## VSiSb in P4/nmm, Nb_V, 1 out of 8
HSE06 hybrid DFT results
substitutional energy: -0.28 eV

## Zr₂Co₃Si₅ in C2/c, Co_Si⁰ (site 2 of 3), 40 atoms per supercell, pure elements as reference
HSE06 hybrid DFT results
remark: doubtful: it includes the strain energy of another functional's geometry
E_form: 0.92 eV

## V5RhPt4 in P4/mmm, (101) surface, 10.6 Å film
HSE06 hybrid DFT results
remark: doubtful: it includes the strain energy of another functional's geometry
E_surf: 2.73 J m⁻²

## MoNi₂Al in P4/mmm, (110) slab, slab thickness = 3.8 Å
WC results
electronic density of states near the Fermi level (within about 0.2 eV): 0.826 states/eV per atom

## MgTlO₆I in P312
HSE06 hybrid DFT results
calculated largest energy gap near the Fermi level: 1.958 eV
calculated highest occupied to lowest unoccupied eigenvalue gap: 1.958 eV

## B2 GdCu, (110) slab, slab thickness = 9.7 Å
PBEsol+SOC results
work function Φ: 3.11 eV

## CsPSSe₂ in Immm
DFT (PBEsol) results
ΔHf: -0.60 eV atom⁻¹

## PdWP2 in P63/mmc, S substituting for P, 1 in 16
r2SCAN+SOC results
substitutional energy: -0.01 eV

## Ca2LaYGa4Si3Ge in Cm
r2SCAN meta-GGA results
electronic density of states near the Fermi level (within about 0.4 eV): 0.336 states/eV per atom
energy relative to the composition-weighted average of Ca₂LaYGa₄Si₄ and Ca₂LaYGa₄Ge₄ in their C2/m forms: 2.394 meV per atom

## TaSe2 in P-6m2, Y substituting for Ta (site 3 of 3), 25% Y
WC results
electronic density of states near the Fermi level (within about 0.4 eV): 0.728 states/eV per atom

## Y2ScN3 in Cmc21
MACE-MPA-0 (machine-learned potential) results
remark: doubtful
ΔHf: -1.69 eV atom⁻¹

## Fe₃Ir in Pmmn, (100) slab, slab thickness = 8.0 Å
HISS results
electronic density of states near the Fermi level (within about 0.2 eV): 0.224 states/eV per atom
spin polarization P close to the Fermi level: -23.12 %
maximum atom-resolved spin moment: 3.340 μB

## HfZrN2O in I4mm
r2SCAN+SOC results
calculated minimum direct band gap: 2.474 eV

## ZnSn₂Bi in R3m, (112̄0) slab, slab thickness = 6.5 Å
DFT-LDA results
work function Φ: 4.36 eV

## FeCo₂Ni in R3m
DFT-LDA results
electronic density of states near the Fermi level (within about 0.4 eV): 1.376 states/eV per atom
spin polarization P close to the Fermi level: -25.17 %
maximum atom-resolved spin moment: 2.050 μB

## In₄AlGa₅As₈Bi₂ in C2
r2SCAN meta-GGA results
ΔHf: -0.31 eV atom⁻¹

## InSbSe in Pm, 2D sheet, 2-layer slab
HISS results
remark: doubtful
ionization potential (IP): 5.29 eV

## Y₅PdAl₄ in P4/mmm, V_Y⁰ (site 1 of 3), 40 atoms per supercell, pure elements as reference
DFT (PBEsol) results
E_form: 1.59 eV

## SnPt₂STe₄Se in Cm
rVV10 results
mean atomic volume: 26.6 Å³ per atom

## Na₂SrThTe₄ in P2/m, Sb_Te (next to 3 Na, 1 Sr and 2 Th), 1 out of 16
HLE16 results
calculated highest occupied to lowest unoccupied eigenvalue gap: 0.875 eV

## In6Bi2SbSe3 in C2/m
DFT (PBEsol) results
Sb–neighbour distance averaged over the 6 closest atoms: 2.956 Å
Bi–neighbour distance averaged over the 6 closest atoms: 3.010 Å

## In₃Ga₂Sb₅ in F222, As_Sb (site 3 of 3), 1 out of 15
DFT (PBEsol) results
substitutional energy: -0.23 eV

## Hf₃InP in Cmcm
MACE-MPA-0 (machine-learned potential) results
Debye temperature from elastic constants: 239.2 K

## GaAl₂As₃ in P3m1, V_As⁰ (next to 1 Al and 3 Ga), 24 atoms per supercell, pure elements as reference
AM05 results
remark: doubtful: it includes the strain energy of another functional's geometry
E_form: 3.13 eV

## Y₂Pt₄InAl, thin (101̄0)-oriented layer, with a thickness of about 8 Å
DFT (PBEsol) results
electronic density of states near the Fermi level (within about 0.2 eV): 0.486 states/eV per atom

## Fe₂Co₃Ni₂ in R3m, Rh_Co (next to 9 Co and 3 Fe), doped with 8.33% rhodium
DFT (PBEsol) results
electronic density of states near the Fermi level (within about 0.4 eV): 1.220 states/eV per atom
spin polarization P close to the Fermi level: -39.29 %
M_tot per cell: 43.36 μB
maximum atom-resolved spin moment: 2.497 μB

## Li₂CO₃ in P6₃/mcm, Mg_Li, 1 out of 12
r2SCAN meta-GGA results
cell parameter a: 4.599 Å
c-axis lattice parameter: 5.255 Å
mean dopant-site bond length (CN = 6): 2.085 Å
relative change in mean atomic volume: -0.244 %

## Ca3AsP2 in P-62m, Ga substituting for As, 1 in 6
r2SCAN meta-GGA results
calculated largest energy gap near the Fermi level: 0.226 eV
calculated highest occupied to lowest unoccupied eigenvalue gap: 0.226 eV

## HfScNbB6 in P-6m2
DFT (PBEsol) results
calculated energy gap: 0.00 eV

## tetragonal WO₃ in P4/ncc
r2SCAN meta-GGA results
cell parameter a: 5.220 Å
c-axis lattice parameter: 7.946 Å
observed: a = 5.288, c = 7.863 Å (diffraction)

## HgZnS2 in Pm
DFT (PBEsol) results
calculated largest energy gap near the Fermi level: 0.336 eV
calculated highest occupied to lowest unoccupied eigenvalue gap: 0.336 eV

## ScHfTaO₆ in P4₂nm, (100) slab, slab thickness = 9.6 Å
HSE06 hybrid DFT results
calculated minimum direct band gap: 5.336 eV